{"formula": "RbAuSe", "sg": "Cmcm", "case": "(001)-plane biaxial strain: +4.5%", "xc": "DFT (PBEsol)", "strain energy per atom [meV/atom]": 9.007, "half-trace of the in-plane stress tensor (compression negative) [GPa]": 0.900}
{"formula": "GaInBN₃", "sg": "P3m1", "xc": "r2SCAN meta-GGA", "electron effective mass m* [m₀]": 0.18}
{"formula": "Al₂AsN", "sg": "Cm", "case": "(010)-plane biaxial strain: +1%", "xc": "r2SCAN meta-GGA", "V/N [Å^3/atom]": 15.8}
{"formula": "potassium tetrafluoroaluminate", "sg": "I-4m2", "experiment": "KAlF4 (P4/mbm): volume 13.04 Å³/atom (diffraction)", "xc": "r2SCAN meta-GGA", "V/N [Å^3/atom]": 15.1}
{"formula": "LiGaW₂O₈", "sg": "P2/c", "case": "applied [001]–[010] shear of +3%", "xc": "DFT (PBEsol)", "⟨dNN⟩ [angstrom]": 1.859, "minimum first-shell distance around Ga [angstrom]": 1.913, "longest Ga bond length in the first coordination shell [angstrom]": 2.127}
{"formula": "ordered Mg₀.₂₅Zn₀.₇₅O", "sg": "Pm", "xc": "DFT (PBE)", "a-axis lattice constant [angstrom]": 5.261, "b-axis length [angstrom]": 3.292, "unit-cell edge length c [angstrom]": 5.678, "ρ [g cm⁻³]": 4.803, "⟨dNN⟩ [angstrom]": 1.993, "conventional unit-cell parameter β [deg]": 90.00}
{"formula": "PtSSe", "sg": "C2/m", "case": "+1.5% biaxial strain in the (010) plane", "xc": "optB88-vdW", "strain energy per atom [meV/atom]": 2.963, "half-trace of the in-plane stress tensor (compression negative) [GPa]": 1.558}
{"formula": "Hg₄S₂SeTe", "sg": "Pmmm", "xc": "DFT (PBEsol)", "remark": "doubtful", "⟨dNN⟩ [angstrom]": 2.791, "unit-cell edge length c [angstrom]": 8.035}
{"formula": "trigonal tellurium", "experiment": "volume 33.77 Å³/atom (diffraction)", "xc": "r2SCAN meta-GGA", "V/N [Å^3/atom]": 36.2}
{"formula": "KTlBr₂", "sg": "P-3m1", "xc": "GW (G₀W₀@PBE)", "calculated band gap [eV]": 5.07}
{"formula": "InGa3Al2N6", "sg": "P3m1", "case": "+1% biaxial strain in the (11-20) plane", "xc": "DFT (PBEsol)", "electron effective mass m* [m₀]": 0.19}
{"formula": "titanium dioxide(B)", "sg": "C2/m", "case": "+1.2% [001] uniaxial strain", "experiment": "unstrained TiO2 (anatase, I41/amd): hole mass 0.8 m_e (298 K)", "xc": "GFN1-xTB (tight binding)", "remark": "doubtful", "hole eff. mass (directional harmonic avg.) [m₀]": 2.897}